[r²SCAN+D3(BJ)] thionyl chloride [P21/m]: ΔH_f = -0.72 eV atom⁻¹
[optB88-vdW] intermetallic Au2CuIn [Fm-3m] (remark: doubtful: it includes the strain energy of another functional's geometry): ΔH_f = -0.06 eV atom⁻¹
[r2SCAN] calcium gold arsenide (CaAuAs) [I41md]: ΔH_f = -0.92 eV atom⁻¹
[r2SCAN] intermetallic Ag9Zn2 [C2/m]: ΔH_f = -0.01 eV atom⁻¹
[r2SCAN] Ni8As2P [C2/m]: ΔH_f = -0.27 eV atom⁻¹
[LDA] CoPdAs [F-43m]: ΔH_f = -0.18 eV atom⁻¹
[MACE-MPA-0 (machine-learned potential)] lutetium monosulfide [P63/mmc]: ΔH_f = -1.85 eV atom⁻¹ [experiment: LuS (Fm-3m): formation enthalpy = -416.6 kJ/mol (powder, 298 K, Knudsen effusion mass spectrometry with Gibbs-Duhem integration)]
[r2SCAN] Mg8SeTe7 [R3m]: ΔH_f = -1.10 eV atom⁻¹